Calculated properties

cubic HfO2 (Fm-3m)
functional: r²SCAN
calculated smallest direct gap: 4.303 eV
experimental value: HfO2 (monoclinic, P21/c): smallest direct gap = 5.61 eV (powder, 300 K, diffuse reflectance)

As₃Ca₅H (P6₃/mcm), (0001) biaxial strain, ε = -2%
functional: PBEsol
strain normal to the (0001) plane: 1.362 %

zirconium tin selenide (ZrSnSe₄), freestanding sheet, biaxial in-plane strain ε = +3%
functional: PET-OMat-S+D3(BJ) (machine-learned potential)
remark: without LO-TO splitting
highest zone-center phonon frequency: 239 cm-1

intermetallic MnCoNi (P3m1)
functional: PBE
net magnetic moment: 1.34 μB/atom

CuPt-ordered GaInSb₂, (11-20) biaxial strain, ε = +1%
functional: PBEsol
volume: 32.0 Å³/atom

S₂SeTe₃Zn₆ (P31m), under biaxial strain of +1.6% in the (0001) plane, other dimensions fixed
functional: PBEsol
lowest optical phonon at the zone centre (negative if imaginary): 48.70 cm⁻¹

trigonal Se (P3221), -4.5% uniaxial strain along [1-100], other dimensions held
functional: PBE+D3(BJ)
mean distance to the nearest neighbour: 2.449 Å
shortest distance from Se to its first shell of neighbours: 2.449 Å
longest distance from Se to its first shell of neighbours: 2.460 Å

intermetallic BaTl₂ (P6₃/mmc), under biaxial strain of +1.5% in the (0001) plane, other dimensions fixed
functional: PBEsol
remark: doubtful
density of states within about 0.2 eV of the Fermi level: 0.197 states/eV per atom

intermetallic AuInSn₃ (Cc)
functional: PET-OMat-S (machine-learned potential)
bulk modulus: 50 GPa

strontium zirconium niobium oxide (Sr₂ZrNbO₆) (P4/mmm)
functional: LDA
lattice constant a: 5.721 Å
lattice constant c: 4.045 Å
density: 5.710 g/cm³
mean distance to the nearest neighbour: 2.171 Å

cadmium zinc sulfide (CdZnS₂) (P-4m2), (001) biaxial strain, ε = +0.75%
functional: PBEsol
static dielectric constant: 9.6

SSb₂SeTe (R3m)
functional: PET-MAD-S 1.6+D3(BJ) (machine-learned potential)
volume: 27.8 Å³/atom

KBiSn2O6 (Amm2), at 8 GPa
functional: PBE0@PBE
calculated smallest direct gap: 5.473 eV

titanium tungsten silicide (Ti₃WSi₄) (Pmmm)
functional: MACE-MPA-0 (machine-learned potential)
lowest optical phonon at the zone centre (negative if imaginary): -35.75 cm⁻¹

MgCaZnO3 (P3m1)
functional: PBE
volume: 14.1 Å³/atom

lithium copper chloride (LiCuCl₂) (Pmn2₁)
functional: PET-OMAD-S (machine-learned potential)
volume: 19.2 Å³/atom

Cd₆S₂Se₃Te (P31m), [0001] axis strained uniaxially by +1.2%
functional: PBEsol
mean transverse strain: -0.379 %

cobalt palladium nickel silicide (CoPdNi₂Si₈) (Cm)
functional: LDA
density of states within about 0.4 eV of the Fermi level: 0.222 states/eV per atom

indium gallium oxide (InGaO₃) (R3c)
functional: PBE
lowest optical phonon at the zone centre (negative if imaginary): 127.5 cm⁻¹
mean electronic relative permittivity: 4.911

O₈Si₃Sn (C2/m), (100) biaxial strain, ε = +0.5%
functional: PBE
hole mass (harmonic mean over directions): 1.374 m_e
energy relative to the unstrained cell: 0.592 meV/atom
mean in-plane stress, positive in tension: 2.390 GPa

diamond cubic silicon
functional: GW (G0W0@LDA)
calculated band gap: 1.19 eV
experimental value: band gap = 1.12 eV (diamond structure)

mercury zinc selenide (HgZnSe₂) (P3m1)
functional: PBEsol
formation energy: -0.41 eV/atom

hafnium titanium nitride (HfTi₄N₅) (I4/m), +3% strain along [001], no Poisson relaxation
functional: r²SCAN
mean distance to the nearest neighbour: 2.111 Å
shortest distance from Ti to its first shell of neighbours: 2.097 Å
longest distance from Ti to its first shell of neighbours: 2.222 Å

Pb2TiTaO6 (P4/mmm), -0.5% uniaxial strain along [100]
functional: PBE
remark: doubtful
net magnetic moment: 0.07 μB/atom